Simulation summary

Ga2GeMgN4 in #121
functional: r2SCAN+rVV10
volume: 11.5 Å³/atom

AuPd2Zn in #123
functional: r2SCAN
volume: 15.2 Å³/atom

Hf3ORh in #63
functional: PBEsol
volume: 15.9 Å³/atom

CdCs4Ga12P4Sb6 in #8
functional: r2SCAN
volume: 25.7 Å³/atom

Hg2In3 in I-43d
functional: r2SCAN
volume: 27.8 Å³/atom

AgBa4Hf2Nb4O24Rb3Zr2 in #35
functional: r2SCAN
volume: 13.9 Å³/atom

Cu10Mg5Hf3Ti2O20 in C2/m
functional: HSE06
volume: 12.2 Å³/atom

Be3V2O8 in C2
functional: r2SCAN
volume: 10.3 Å³/atom

HfTiO4 in I41/a, no spin
functional: r2SCAN
volume: 10.5 Å³/atom

Ba2CuO6Te in #36
functional: r2SCAN+U
volume: 14.3 Å³/atom
lab value: Ba2CuO6Te (I4/m): volume 13.50 Å³/atom (diffraction)

Al2As3Li3O12 in #230
functional: HSE06
volume: 10.1 Å³/atom

CH in #15, non-spin-polarized
functional: r2SCAN+rVV10
volume: 9.1 Å³/atom
lab value: CH (C2/c): volume 9.10 Å³/atom (90 K, diffraction)

BiPoSb in #156
functional: r2SCAN+rVV10
volume: 33.3 Å³/atom

strontium yttrium oxide in #62
functional: r2SCAN+rVV10
volume: 14.5 Å³/atom
lab value: volume 14.58 Å³/atom (diffraction)

MoNbSi6Ta in #3
functional: r2SCAN
volume: 14.1 Å³/atom

Ba3PbS4 in #221
functional: r2SCAN+rVV10
volume: 31.1 Å³/atom